Al1 Ga2 Lu1 Se6 in R3 was studied in MS2, where its electron effective mass equals 0.12 electron masses.
Within PBEsol, Bi2TeO6 in Cmce is found to have a volume of 13 Å³ per atom.
Within PBE+U, F12 Mn3 Rb1 in I4/m is found to have a magnetic moment of 0.6 μB per atom.
Na5 Rb1 S6 in Amm2 ((010) in-plane biaxial strain of -1.5%) was studied in LDA, where its electron effective mass equals 0.32 electron masses.
ceria (CeO2) in Fm-3m was studied in PET-OMat-S (machine-learned potential), where its volume equals 14 Å³ per atom. As measured, CeO2 (Fm-3m) has a volume of 13.20 Å³/atom (diffraction).
Cu1 Ge1 In1 S4 in I-4 ((001) in-plane biaxial strain of +2.4%) was studied in CHGNet 0.3.0 (machine-learned potential), where its volume equals 23 Å³ per atom.
zinc-blende HgSe in F-43m ((111) in-plane biaxial strain of +2.4%) was studied in MACE-MPA-0 (machine-learned potential), where its energy relative to the unstrained cell equals 8.309 meV/atom and its mean in-plane stress, positive in tension equals 1.775 GPa.
Within PBE, Pb4 S1 Se3 in P4/mmm ([001] axis strained uniaxially by -4.5%) is found to have a lowest optical phonon at the zone centre (negative if imaginary) of -42.50 cm⁻¹.